phosphammite ((NH4)2HPO4): theory against experiment

Volume
- calculated, r²SCAN+rVV10: 8.07 Å³/atom
- lab: 8.52 Å³/atom (diffraction)

Density
- calculated, r²SCAN+rVV10: 1.7 g/cm³
- lab: 1.619 g/cm³ (listed as specific gravity)
- lab: 1.62 g/cm³ (phosphammite, measured specific gravity)

Formation energy
- calculated, r²SCAN+rVV10: -1.097 eV/atom
- lab: -376.12 kcal/mol, or -1.0194 eV/atom (formation enthalpy, 298 K)
- lab: -1566.9 kJ/mol, or -1.015 eV/atom (formation enthalpy, 298 K)